PBEsol gives Hf3RuZn2 in P4/mmm a bulk resistivity at room temperature of 32.7 uOhm cm. PBEsol predicts that CsCl-type PdCu has a bulk resistivity at room temperature of 4.4 uOhm cm. Experimentally, it has a resistivity of 5.48 μΩ cm (polycrystal, 295 K, resistometry). PBEsol gives orthorhombic Mg6ZnAl in #38 a bulk resistivity at room temperature of 10.3 uOhm cm. r2SCAN gives Au3Cu in Pmm2 a bulk resistivity at room temperature of 4.9 uOhm cm. When Au3Cu (Fm-3m) is measured, the resistivity is 2.3 μΩ cm (298 K, disordered, phonon part only). PBEsol gives orthorhombic RuB in #71 a bulk resistivity at room temperature of 6.3 uOhm cm. PBEsol predicts that rhombohedral Pt5Ag3 in #166 (in the Pt5Pd3 lattice) has a bulk resistivity at room temperature of 6.1 uOhm cm. r2SCAN gives tetragonal CaYTiPt2 in #119 (in the CaScTiPt2 lattice) a bulk resistivity at room temperature of 59.7 uOhm cm. r2SCAN predicts that Au2AgCu in P4/mmm has a bulk resistivity at room temperature of 2.9 uOhm cm. r2SCAN gives trigonal Ti2NbAl3 in #164 a bulk resistivity at room temperature of 40.5 uOhm cm. r2SCAN gives NbW in Cmmm (at 2.5 GPa) a bulk resistivity at room temperature of 5.0 uOhm cm. r2SCAN predicts that tetragonal Ti4TaAg3Al2 in #99 has a bulk resistivity at room temperature of 42.7 uOhm cm. PBEsol gives Ta6MoRh in Cmmm (on the lattice of V6MoRh) a bulk resistivity at room temperature of 5.7 uOhm cm. r2SCAN predicts that hexagonal BaZnSi in #194 (remark: doubtful) has a bulk resistivity at room temperature of 60.7 uOhm cm. r2SCAN predicts that VZrCN in R-3m (on the lattice of VTiCN) has a bulk resistivity at room temperature of 78.1 uOhm cm. r2SCAN gives hexagonal Ru5Rh in #189 a bulk resistivity at room temperature of 11.2 uOhm cm. r2SCAN predicts that trigonal HfTa5C6 in #164 has a bulk resistivity at room temperature of 26.1 uOhm cm. r2SCAN gives tetragonal ScHfCu4 in #123 (in the ScHfAu4 lattice) a bulk resistivity at room temperature of 40.9 uOhm cm. PBEsol gives rhombohedral SrNi2Si in #166 a bulk resistivity at room temperature of 11.0 uOhm cm. r2SCAN gives tetragonal PdNiCu4 in #123 a bulk resistivity at room temperature of 2.7 uOhm cm. PBEsol predicts that trigonal YZr3Al8 in #156 has a bulk resistivity at room temperature of 34.1 uOhm cm. r2SCAN gives rhombohedral SrGa3 in #166 a bulk resistivity at room temperature of 32.1 uOhm cm. r2SCAN gives fluorite-type CoSi2 in #225 (uniaxially strained by -2% along [111]) a bulk resistivity at room temperature of 8.9 uOhm cm. Experimentally, unstrained CoSi2 (fluorite, Fm-3m) has a resistivity of 15 μΩ cm (298 K, approximate). PBEsol predicts that cubic Pt7Al in #225 has a bulk resistivity at room temperature of 14.5 uOhm cm. PBEsol predicts that cubic V3Ru in #225 has a bulk resistivity at room temperature of 7.4 uOhm cm.